First-principles data

GaInPSb [Pmm2, #25], -0.8% biaxial strain in the (001) plane
functional: PET-OMAD-S+D3(BJ) (machine-learned potential)
energy relative to the unstrained cell: 0.761 meV/atom
mean in-plane stress, positive in tension: -0.597 GPa

HfW3Si4 [Pmm2]
functional: PET-OMAD-S (machine-learned potential)
remark: without LO-TO splitting
highest zone-center phonon: 443 cm-1

PbZnSeTe [Fmmm], at 2 GPa
functional: DFT-LDA
density of states within about 0.2 eV of the Fermi level: 0.448 states/eV per atom

Al3PAs2 [Cc]
functional: mBJ
hole mass (harmonic mean over directions): 0.351 m_e

Nb3B4 [Immm], -3% biaxial strain in the (001) plane
functional: DFT (PBE)
density of states within about 0.2 eV of the Fermi level: 0.289 states/eV per atom
energy relative to the unstrained cell: 37.74 meV/atom
mean in-plane stress, positive in tension: -19.63 GPa

beta-AlGaO3, +1.5% uniaxial strain along [010]
functional: DFT (PBEsol)
electron effective mass: 0.29 m_e

AlGa2N3 [Imm2], +1.5% biaxial strain in the (001) plane
functional: DFT (PBEsol)
static dielectric constant: 9.9

MgO2Zn [P3m1, #156]
functional: r2SCAN+D3(BJ)
computed band gap: 2.29 eV
experiment: MgO2Zn (alloy, P63mc): band gap 4.5 eV (film)